Computed values

Compound  Space group  System  Functional  Remark  Result  observed
IrRuCaAs2  I-4m2  -  r²SCAN+SOC  -  enthalpy of formation -0.69 eV per atom  -
InSe  Pnnm  -  Hartree-Fock  -  theoretical E_g 6.99 eV  InSe (rhombohedral, R3m): band gap 1.32 eV (indirect)
Ni2Zr2Y  I4/mmm  -  HSE06  -  frequency of the lowest Γ-point optical mode (negative values denote imaginary frequencies) 111.6 cm^-1  -
PdV3N  Pm-3m  -  PET-MAD-S 1.6 (machine-learned potential)  -  K_0 210 GPa  -
BiAsO4  I4_1/a  under biaxial strain of -1% in the (110) plane  r2SCAN  -  frequency of the lowest Γ-point optical mode (negative values denote imaginary frequencies) 77.81 cm^-1; average ε_∞ 4.968; isotropically averaged refractive index n(λ → ∞) 2.229  unstrained BiAsO4 (tetrarooseveltite, scheelite type, I41/a): refractive index 2.2 (at 589 nm, mean index)
CdCl2  P3m1  -  r²SCAN+D3(BJ)-ATM  -  theoretical smallest direct gap 4.279 eV  CdCl2 (R-3m): band gap 6.4 eV (single crystal, near-normal-incidence reflectance)
Al4SrBaS4Se4  C222  P = 4 GPa  PET-OMAD-S (machine-learned potential)  -  frequency of the lowest Γ-point optical mode (negative values denote imaginary frequencies) 23.45 cm^-1  -
NbAlO4  F-43m  -  BLYP  doubtful  reciprocal of the direction-averaged inverse hole effective mass 2.312 m₀  -
AgAlTe2  I-42d  -1.6% biaxial strain in the (110) plane  r2SCAN  -  static ε_r 9.4  -
orthorhombic MgSiN2  Pna2_1  +1.2% uniaxial deformation along [100]  PBEsol  without LO-TO splitting  highest optical phonon frequency at Γ 944 cm^-1  unstrained MgSiN2 (wurtzite-derived orthorhombic, Pna21): highest zone-centre phonon 1026 cm⁻¹ (powder, Raman)
Ta4Nb4NiPd3  I4mm  at 6 GPa  r2SCAN  without LO-TO splitting  highest optical phonon frequency at Γ 264 cm^-1  -
Sb2Sc2Se3STe2  Cm  -  HSE06+D3(BJ)  -  volume per atom 25.7 Å^3/atom  -
GaAlB2N4  Pm  -3% biaxial strain in the (010) plane  LAK  -  strain energy 34.72 meV/atom; avg. in-plane stress (+ = tension) -21.82 GPa  -
InBiSr2S5  Cmc2_1  -  AM05  doubtful: it includes the strain energy of another functional's geometry  enthalpy of formation -1.35 eV per atom  -
Pb3Sr2BaS6  C2/m  in the BaCa2Pb3S6 lattice  r2SCAN  -  frequency of the lowest Γ-point optical mode (negative values denote imaginary frequencies) 50.97 cm^-1; average ε_∞ 6.719; isotropically averaged refractive index n(λ → ∞) 2.592  -
CuNi  P-6m2  -  HSE03  -  density of states N(E) averaged over approximately E_F ± 0.2 eV 0.536 states/eV per atom; mean Fermi speed 5.553 10⁵ m/s  -
SrAuZnGa  R3m  -  PBEsol  -  frequency of the lowest Γ-point optical mode (negative values denote imaginary frequencies) 50.29 cm^-1  -
InNb8  Fmmm  -  r²SCAN+D3(BJ)  -  volume per atom 18.1 Å^3/atom  -
Al2Ca3Se6  R3  -  r2SCAN  -  volume per atom 28.5 Å^3/atom  -
Al2CaGe2O8  P-3  -  SCAN  -  theoretical E_g 4.42 eV  -
MoTi2Mg  P4/mmm  -  optB88-vdW  -  volume per atom 17.6 Å^3/atom  -
L12 TaRh3  Pm-3m  -2.4% uniaxial strain along [001]  LDA  without LO-TO splitting  highest optical phonon frequency at Γ 240 cm^-1  -
NiCuAl  Cmcm  -  optB88-vdW  -  density of states N(E) averaged over approximately E_F ± 0.2 eV 0.296 states/eV per atom  -
Ir3Pt3V2  P-6m2  -  r2SCAN  -  ρ 18.51 g/cm3; mean NN distance 2.686 Å; cell length a 5.479 Å; c lattice constant 4.360 Å; average nearest-neighbor distance at the 12-coordinate Pt site 2.718 Å  -